First-principles data

According to DFT (PBEsol), CsSbO<sub>3</sub> (space group Pm-3m) has a mean atomic volume of 14.2 A^3/atom.
At the DFT (PBE) level, beta-Zn2V2O7 (space group C2/m) (remark: doubtful: it relaxed to a cell whose proportions differ from the given one's by over 8%) shows a mean atomic volume of 13.0 A^3/atom. Experimentally, it has a volume of 12.71 Å³/atom (diffraction).
At the PBE+D3(BJ) level, GeBi<sub>2</sub>I<sub>2</sub> (space group R-3m) shows a mean atomic volume of 33.5 A^3/atom.
At the DFT (PBE) level, ScInGaAlS6 (space group R3) shows a mean atomic volume of 20.1 A^3/atom.
At the PET-OMat-S (machine-learned potential) level, TiO2(B) (space group C2/m) shows a mean atomic volume of 12.2 A^3/atom. Experimentally, TiO2 (P42/mnm) has a volume of 10.41 Å³/atom (diffraction).
At the DFT (PBEsol) level, ZrSiO4 (space group P2) shows a mean atomic volume of 15.7 A^3/atom. Experimentally, ZrSiO4 (I41/amd) has a volume of 10.88 Å³/atom (diffraction).
According to SevenNet-0 (machine-learned potential), MoCrC<sub>2</sub> (space group P-3m1) has a mean atomic volume of 9.7 A^3/atom.
According to DFT (PBE), GaScSb<sub>2</sub>SeTe<sub>5</sub> (space group Pm) has a mean atomic volume of 34.3 A^3/atom.
According to SCAN, MgCdO<sub>2</sub> (space group P-4m2) has a mean atomic volume of 13.8 A^3/atom.
According to DFT (r2SCAN), Ga2AsN (space group P-4m2) has a mean atomic volume of 16.4 A^3/atom.
According to DFT (PBEsol), SrMn<sub>2</sub>As<sub>2</sub> (space group P-3m1) (remark: not the ground state) has a mean atomic volume of 19.6 A^3/atom.
According to DFT (PBEsol), Hf3Si3N8 (space group Imm2) has a mean atomic volume of 11.1 A^3/atom.